Calculated properties

Compound; Symmetry; System; Theory; Remark; Calculated smallest direct gap [eV]; expt.
Ga1 In1 N2; No. 31; +2% uniaxial strain along [010], other dimensions held; HSE06@PBE; -; 1.128; In0.5Ga0.5N (alloy, wurtzite, P63mc): band gap = 1.75 eV (film, 295 K, optical absorption)
W3MoS2Se6; P3m1; -0.8% biaxial strain in the (0001) plane; HSE06@PBE; -; 1.415; -
ε-GaTe; P-6m2; -; r2SCAN+D3(BJ); -; 0.908; GaTe (P63/mmc): smallest direct gap = 1.45 eV (film, optical transmission)
Al5 As4 P1; No. 160; -; PBE0; -; 3.576; -
Hf3 O8 Zr1; No. 65; -; PBE0@PBE; -; 6.134; -
In1 O6 Sn2 Ta1; No. 123; -; DFT-PBE; -; 1.821; -
Ge1 O4 Sn1; No. 47; -; DFT-HSE06; -; 2.546; -
Hf2 S8 Ti1 Zr1; No. 82; -; DFT-r2SCAN; -; 0.937; -
Ba1 Hf1 O6 Sr1 Ti1; No. 216; -2.25% biaxial strain in the (001) plane; WC; -; 2.464; -
cesium peroxide (CsO); No. 71; +2% biaxial strain in the (100) plane; HSE06@PBE; -; 3.495; -
alpha-tin selenide; No. 62; -; DFT-HSE06; -; 1.127; smallest direct gap = 1.3 eV
Pb8 S2 Se3 Te3; No. 25; -; DFT-PBEsol; -; 0.568; -
Al6 Ga1 P7; No. 160; +3% uniaxial strain along [1-100]; PBE+D3(BJ); -; 1.890; -
aluminum nitride (AlN); -; -; SCAN; -; 4.733; band gap = 6.2 eV (wurtzite, 298 K)
beta-silver telluride; No. 14; +4.5% biaxial strain in the (001) plane, other dimensions held; DFT-PBE; doubtful: the gap is so narrow that the bands may be crossed or inverted; 0.101; -
Ge1 Si7; No. 6; +1.2% uniaxial strain along [001]; DFT-PBEsol; doubtful: the gap is so narrow that the bands may be crossed or inverted; 0.326; -
tungsten triselenide (WSe₃); No. 127; -1.5% biaxial strain in the (001) plane; HSE06@PBE; doubtful: the step to a band edge, which was taken from another method's bands, may not hold here; 1.125; -
β-silicon nitride; No. 176; -1% uniaxial strain along [0001]; DFT (LDA); -; 4.374; unstrained Si3N4 (c (cubic), Fd-3m): band gap = 4.8 eV
BST50 (BaSrTi₂O₆); No. 6; at 6 GPa; GW (G0W0@PBE); doubtful: the cell may not be fully relaxed; 3.595; BaSrTi2O6 (alloy, Pm-3m): smallest direct gap = 3.96 eV (film, optical transmittance)
Ga2AlN3; P3m1; +3% biaxial strain in the (0001) plane, other dimensions held; GW (G0W0@LDA); -; 3.143; Ga2AlN3 (alloy, P63mc): band gap = 4.09 eV (film, photoluminescence peak)
InAlP2; R3m; on the lattice of GaAlP2; HSE06@PBE; -; 3.016; Al0.5In0.5P (alloy, F-43m): smallest direct gap = 2.69 eV (film, 5 K)
BaCdF2Cl2; R-3m; on the lattice of BaHgF2Cl2; HSE06@PBE; -; 5.202; -
Ge1 Rb2 S3; No. 12; +4.5% biaxial strain in the (001) plane, other dimensions held; AM05; -; 2.237; -
HfSnSi2O8; Immm; -; HSE06@PBE; -; 4.130; -